DFT results

Ni6Al2C [Fm-3m]
functional: r2SCAN meta-GGA
average volume per atom: 10.5 A^3/atom

Bi3SbS6 [Cm]
functional: r2SCAN+rVV10
average volume per atom: 26.5 A^3/atom

NaCa2Nd5Al4O16 [Pmm2, #25]
functional: r2SCAN meta-GGA
average volume per atom: 11.8 A^3/atom

Al2CS [Pna21]
functional: r2SCAN meta-GGA
average volume per atom: 15.2 A^3/atom

La10Ru7Rh3Si10 [P-4m2, #115]
functional: r2SCAN meta-GGA
average volume per atom: 21.5 A^3/atom

AgPN2 [I-42d, #122]
functional: r2SCAN meta-GGA
average volume per atom: 11.0 A^3/atom

Ag2InGaTe4 [I-4, #82]
functional: HSE06+D3
average volume per atom: 30.8 A^3/atom

ReCo [P-6m2]
functional: r2SCAN meta-GGA
average volume per atom: 12.8 A^3/atom

SrCaEr6Ir14Si14 [P4mm, #99]
functional: r2SCAN meta-GGA
average volume per atom: 17.1 A^3/atom

Mg3Nb2O8 [Cmce, #64]
functional: r2SCAN meta-GGA
average volume per atom: 12.0 A^3/atom

Mg15BeSnSi15As24P8 [P1, #1]
functional: r2SCANh
average volume per atom: 22.6 A^3/atom

LiSiB6 [R-3m, #166]
functional: r2SCAN meta-GGA
average volume per atom: 8.7 A^3/atom

Ge9Se16F4 [P1, #1]
functional: r2SCAN+rVV10
average volume per atom: 25.9 A^3/atom

YbB6 [Pm-3m, #221]
functional: r2SCAN meta-GGA
average volume per atom: 9.9 A^3/atom

YPd5Hg4 [Cmmm, #65]
functional: r2SCAN meta-GGA
average volume per atom: 18.6 A^3/atom

ZnGa2SiAs4 [I-42m, #121]
functional: r2SCAN+rVV10
average volume per atom: 21.9 A^3/atom

LiTmZrSe4 [P4122, #91]
functional: r2SCAN meta-GGA
average volume per atom: 25.8 A^3/atom

ThCuPO [P4/nmm]
functional: r2SCAN meta-GGA
average volume per atom: 15.7 A^3/atom

AgZn3ScO5 [R3m, #160]
functional: r2SCAN meta-GGA
average volume per atom: 12.6 A^3/atom

CaZrS3 [R-3, #148]
functional: r2SCAN meta-GGA
average volume per atom: 24.0 A^3/atom

BaI2 [P-3m1]
functional: optB86b-vdW
average volume per atom: 50.5 A^3/atom
experimental value: BaI2 (Pnma): volume = 42.18 Å³/atom (diffraction)

CsBa6Ru3Os2O18 [P-3m1, #164]
functional: DFT (PBEsol)
average volume per atom: 15.3 A^3/atom

La2Zn2SbAsO2 [P2/m]
functional: HSE06 hybrid DFT
average volume per atom: 20.8 A^3/atom

PtP4F12 [I-43m]
functional: r2SCAN+rVV10
average volume per atom: 15.2 A^3/atom